OFR2 predicts that AlTa₄W₅ in P4/mmm, #123 has a cell volume per atom of 16 Å^3/atom.
PET-OMat-S (machine-learned potential) gives Hf2ZrTa3Cr6 in Cmmm (remark: without LO-TO splitting) an ω_max(Γ) of 219 1/cm.
PBEsol predicts that GeZn₂ in Fm3̄m, #225 has a C44 of 19.82 GPa, a Poisson's ratio ν_H in the Hill approximation of 0.405, a polycrystalline longitudinal elastic wave velocity v_l of 3.798 km/s, a transverse wave speed c_T in a polycrystalline solid of 1.518 km/s and a Debye characteristic temperature from elastic data of 197.2 K.
MACE-MPA-0+D3(BJ) (machine-learned potential) gives Al₂Ga₂SeTe₅ in Cm, #8 a cell volume per atom of 27 Å^3/atom.
r2SCAN gives Cd₂CuTi₆ in Fmmm, #69 (+1.5% strain applied along the [010] axis) a lowest optical phonon frequency at Γ (imaginary shown as negative) of 85.69 1/cm.
rSCAN gives Pb4Se2STe in Cmmm a calculated E_g of 0.6 eV.
BEEF-vdW predicts that IrRh₂Ta₃Zr₆ in Cmmm, #65 has a density of states within about 0.4 eV of the Fermi energy of 0.929 states/eV per atom and a ΔH_mix relative to Zr₂TaRh (P4/mmm) and Zr₂TaIr (P4/mmm) of -4.083 meV/atom.
vdW-DF-cx gives AlInMgO₄ in R3m, #160 a C33 of 254.8 GPa, a C44 of 59.20 GPa, a Poisson's ratio ν_H in the Hill approximation of 0.327, a polycrystalline longitudinal elastic wave velocity v_l of 7.036 km/s, a transverse wave speed c_T in a polycrystalline solid of 3.564 km/s and a Debye characteristic temperature from elastic data of 527.0 K.
SG4 gives CsKTe in P4₂/mmc, #131 (remark: without LO-TO splitting) an ω_max(Γ) of 105 1/cm.
PBEsol gives Zr2V2CN3 in Pm a lowest optical phonon frequency at Γ (imaginary shown as negative) of 142.9 1/cm.
r2SCAN gives SrSc₂O₄ (strontium scandate) in Ama2, #40 (+1% (010) biaxial strain) (remark: without LO-TO splitting) an ω_max(Γ) of 730 1/cm.
PBEsol predicts that 3C-aluminum nitride (-0.75% strain applied along the [111] axis) (remark: without LO-TO splitting) has an ω_max(Γ) of 660 1/cm. When AlN (F-43m) is measured, the highest zone-centre phonon is 646 cm⁻¹ (film, infrared spectroscopic ellipsometry).
r2SCAN predicts that Co₄Si in I4/m, #87 (-1% strain applied along the [001] axis) has a cell volume per atom of 11 Å^3/atom.
PBEsol predicts that BeMgS₄Zn₂ in P4̄2m, #111 has a total (electronic + ionic) dielectric constant of 8.
PET-OMAD-S (machine-learned potential) predicts that GaMg₄Sn in P4/mmm, #123 has an enthalpy of formation of -0.1 eV atom⁻¹.
r2SCAN predicts that GaMnTi in I4mm, #107 has a cell volume per atom of 14 Å^3/atom.
HSE06 gives Cl₆SrTh in R3̄, #148 (sheared by +0.75% between the [112̄0] and [0001] axes) (remark: doubtful: the k-points may have missed a band edge, or a crossing of bands) a calculated E_g^dir of 6.720 eV.
MACE-MPA-0 (machine-learned potential) gives Ir₂LaZn₂ in I4/mmm, #139 an enthalpy of formation of -0.4 eV atom⁻¹.
SevenNet-0 (machine-learned potential) gives Ba2Sr4ZrO8 in I4/mmm a VRH shear modulus G of 42.12 GPa, an aggregate Young's modulus Y (VRH) of 108.1 GPa, a maximum phonon frequency at Γ (simulation cell) of 542.8 1/cm, a ΔH_mix relative to Sr₆ZrO₈ (Fm3̄m) and Ba₆ZrO₈ (Fm3̄m) of 37.74 meV/atom, a Poisson's ratio ν_H in the Hill approximation of 0.283 and a polycrystalline longitudinal elastic wave velocity v_l of 5.340 km/s.
PBEsol predicts that Cd₂Na₄S₂SeTe in Cm, #8 has a bulk elastic modulus of 29 GPa.
HSE06 predicts that AsMg₄P₂Rb in P4/mmm, #123 has a calculated E_g^dir of 2.154 eV and a harmonic average of the effective mass of holes over crystal directions of 0.839 m₀.
HSE06 predicts that Al₄As₂InP₃ in Imm2, #44 has an enthalpy of formation of -0.6 eV atom⁻¹.
DD-RSH-CAM predicts that Br₂O₄Sr in Ccce, #68 has a calculated E_g of 5.5 eV.
r2SCAN gives C40 tantalum digermanide an enthalpy of formation of -0.2 eV atom⁻¹.
PET-OMat-S (machine-learned potential) gives Ir₂TaV in I4̄m2, #119 a bulk elastic modulus of 261 GPa.
r2SCAN predicts that BaI₆K₂Sn in R3, #146 has a calculated E_g^dir of 3.264 eV.
r²SCAN+D3(BJ) predicts that ZrTaSeTe3 in P3m1 (-0.5% biaxial strain in the (0001) plane) has an a-axis length of 3.767 Å, a unit-cell parameter c of 13.35 Å, a ρ_calc of 7.432 g/cc, a mean nearest-neighbor separation of 2.770 Å, a minimum first-shell distance around Zr of 2.666 Å and a longest Zr bond length in the first coordination shell of 2.887 Å.
PBEsol gives rock-salt magnesium selenide in Fm3̄m, #225 (-1% (001) biaxial strain) a cell volume per atom of 20 Å^3/atom.
PBEsol predicts that ZnAlB4 in P6/mmm has a density of states within about 0.2 eV of the Fermi energy of 0.136 states/eV per atom.
PBEsol gives As₂Cu₃KRb₂ in R3̄m, #166 an enthalpy of formation of -0.2 eV atom⁻¹.
PET-OMat-S+D3(BJ) (machine-learned potential) predicts that Ag₂KPTe₄ in I4̄2m, #121 (remark: doubtful: it relaxed to a cell whose proportions differ from the given one's by over 8%) has an enthalpy of formation of -0.2 eV atom⁻¹.
PBEsol gives MoNi3 in P63/mmc a lowest optical phonon frequency at Γ (imaginary shown as negative) of 130.8 1/cm, a phonon-limited basal-plane resistivity at 300 K of 22.43 micro-ohm cm, a phonon contribution to the c-axis resistivity at 300 K of 86.17 micro-ohm cm, a dimensionless electron–phonon coupling λ_el-ph of 0.418 and an electronic mean free path at T = 300 K of 4.339 nm.